When NbTa2N3 (space group P-6) is calculated with LAK, the density of states N(E) averaged over approximately EF ± 0.4 eV is 0.100 states/eV per atom. We ran PBE on a neutral Pd-on-As antisite defect (Pd(As)) (next to 6 Mn and 3 Pd) in PdMnAs (space group P31m) (27-atom host supercell) and found that its density of states N(E) averaged over approximately EF ± 0.4 eV is 0.533 states/eV per atom, its near-EF spin polarization is -14.60 %, its total spin magnetic moment of the cell is 33.61 Bohr magnetons and its largest local spin magnetic moment μ_spin is 3.938 Bohr magnetons. When a Ge atom occupying a B lattice site (Ge(B)) (site 3 of 5) in GaB5P3As3 (space group P3m1) (substituted fraction x = 1/15) is calculated with GFN1-xTB (tight binding), the density of states N(E) averaged over approximately EF ± 0.4 eV is 0.087 states/eV per atom. When titanium(III) orthophosphate (space group Cmcm) is calculated with PBE (remark: doubtful), the density of states N(E) averaged over approximately EF ± 0.4 eV is 0.251 states/eV per atom. When AuMnSb (F-43m) is measured, the ordered moment is 4.2 μB (for Mn). When AuMnSb (space group F-43m) is calculated with r2SCAN (remark: not the ground state), the density of states N(E) averaged over approximately EF ± 0.4 eV is 0.261 states/eV per atom, the near-EF spin polarization is -11.09 % and the largest local spin magnetic moment μ_spin is 4.382 Bohr magnetons. When a neutral As-on-Ga antisite defect (As(Ga)) (4-fold site) in AlGaNAs (space group P3m1) (32-atom host supercell) is calculated with PBE, the density of states N(E) averaged over approximately EF ± 0.4 eV is 0.070 states/eV per atom. We ran RPBE on MoTiC2 (space group R-3m) and found that its density of states N(E) averaged over approximately EF ± 0.4 eV is 0.355 states/eV per atom. We ran PBEsol on a neutral Zr interstitial in Zr2RuC (space group P63/mmc) (32-atom cell) and found that its density of states N(E) averaged over approximately EF ± 0.4 eV is 0.631 states/eV per atom. When Al3Ga3Ni2Pt2 (space group Pm) is calculated with r2SCAN, the density of states N(E) averaged over approximately EF ± 0.4 eV is 0.221 states/eV per atom. We ran SCAN on Ti8N5 (space group P-4m2) and found that its density of states N(E) averaged over approximately EF ± 0.4 eV is 0.551 states/eV per atom. We ran PBEsol on an In atom occupying a Sb lattice site (In(Sb)) in NiHf6Sb2 (space group P31m) (substituted fraction x = 1/6) and found that its density of states N(E) averaged over approximately EF ± 0.4 eV is 0.731 states/eV per atom. When Rh2Al9 (space group P21/c) is calculated with PBEsol, the density of states N(E) averaged over approximately EF ± 0.4 eV is 0.245 states/eV per atom. When a Sb atom occupying a Si lattice site (Sb(Si)) (site 4 of 7) in SnSi7C6Ge2 (space group Pm) (substituted fraction x = 1/14) is calculated with PBEsol, the density of states N(E) averaged over approximately EF ± 0.4 eV is 0.154 states/eV per atom. We ran PBEsol on Co substituting for Ni (site 1 of 4) in MnFe2Ni9 (space group P4/mmm) (11.1% Co) and found that its density of states N(E) averaged over approximately EF ± 0.4 eV is 0.864 states/eV per atom, its near-EF spin polarization is -30.53 %, its total spin magnetic moment of the cell is 15.09 Bohr magnetons and its largest local spin magnetic moment μ_spin is 3.138 Bohr magnetons. When Hf substituting for Zr in Zr3C2 (space group R-3c) (8.33% Hf) is calculated with LDA, the density of states N(E) averaged over approximately EF ± 0.4 eV is 0.607 states/eV per atom. When a P atom occupying a Se lattice site (P(Se)) (next to 3 Ta) in WTaSe4 (space group P-6m2) (substituted fraction x = 1/16) is calculated with LDA, the density of states N(E) averaged over approximately EF ± 0.4 eV is 0.370 states/eV per atom. We ran PBEsol on a neutral Co interstitial in Co3NiSi8 (space group Cmmm) (24-atom cell) and found that its density of states N(E) averaged over approximately EF ± 0.4 eV is 0.281 states/eV per atom. We ran PBEsol on W9Ge6Si10Sb2 (space group C2/m) (large pair separation) and found that its density of states N(E) averaged over approximately EF ± 0.4 eV is 0.248 states/eV per atom. We ran PBEsol on an Ag atom occupying a Pt lattice site (Ag(Pt)) (site 3 of 3) in In2Pt8As (space group P4/mmm) (6.25% Ag substitution) and found that its density of states N(E) averaged over approximately EF ± 0.4 eV is 0.363 states/eV per atom. We ran vdW-DF-cx on a neutral Al vacancy (site 4 of 4) in TaNb2Al9 (space group Immm) (36-atom cell) and found that its density of states N(E) averaged over approximately EF ± 0.4 eV is 0.317 states/eV per atom. We ran PBE on an In atom occupying an Al lattice site (In(Al)) in AlMg (space group R-3m) (substituted fraction x = 1/16) and found that its density of states N(E) averaged over approximately EF ± 0.4 eV is 0.433 states/eV per atom. In the lab, GeFe2O4 (Fd-3m) shows an ordered moment of 4.05 μB (for Fe, the largest amplitude of a modulated moment, at 1.8 K, by neutron diffraction, on a powder). When GeFe2O4 (space group I4_1/amd) is calculated with LDA, the density of states N(E) averaged over approximately EF ± 0.4 eV is 0.466 states/eV per atom, the near-EF spin polarization is -89.78 % and the largest local spin magnetic moment μ_spin is 3.514 Bohr magnetons. We ran PBEsol on a Zn atom occupying a Cu lattice site (Zn(Cu)) in CuBaP (space group P6_3/mmc) (25% Zn substitution) and found that its density of states N(E) averaged over approximately EF ± 0.4 eV is 0.343 states/eV per atom. We ran LDA on a neutral Al-on-Ga antisite defect (Al(Ga)) in Al2Ga (space group C2/c) (36-atom host supercell) and found that its density of states N(E) averaged over approximately EF ± 0.4 eV is 0.413 states/eV per atom. We ran r2SCAN+rVV10 on a neutral Si-on-Ge antisite defect (Si(Ge)) in Si2CGe (space group P-4m2) (-1% biaxial strain in the (001) plane of the ordered structure, 32-atom supercell) and found that its density of states N(E) averaged over approximately EF ± 0.4 eV is 0.153 states/eV per atom. When TiHf3C4 (space group Cmmm) is calculated with BLYP, the density of states N(E) averaged over approximately EF ± 0.4 eV is 0.150 states/eV per atom. When NbTa2C3 (space group P-6m2) is calculated with PBEsol, the density of states N(E) averaged over approximately EF ± 0.4 eV is 0.428 states/eV per atom. When a neutral Se vacancy (3-fold site) in Nb4VSe8 (space group P63/mmc) (26-atom cell) is calculated with PBEsol, the density of states N(E) averaged over approximately EF ± 0.4 eV is 0.457 states/eV per atom, the near-EF spin polarization is 22.93 %, the total spin magnetic moment of the cell is 4.292 Bohr magnetons and the largest local spin magnetic moment μ_spin is 1.647 Bohr magnetons. When a neutral monovacancy (Va(Pd)) in fcc palladium (27-atom host supercell) is calculated with PBE (remark: doubtful), the density of states N(E) averaged over approximately EF ± 0.4 eV is 1.631 states/eV per atom. We ran r2SCAN on SnSi2Ge3 (space group P3m1) and found that its density of states N(E) averaged over approximately EF ± 0.4 eV is 0.056 states/eV per atom. When a neutral O interstitial (O(i)) in 6H-Ru2Ba3LiO9 (30-atom host supercell) is calculated with r2SCAN (remark: not the ground state; doubtful), the density of states N(E) averaged over approximately EF ± 0.4 eV is 0.244 states/eV per atom and the near-EF spin polarization is 76.34 %. We ran PBEsol on Co substituting for V in VNbS4 (space group P-6m2) (1 in 4) and found that its density of states N(E) averaged over approximately EF ± 0.4 eV is 0.571 states/eV per atom.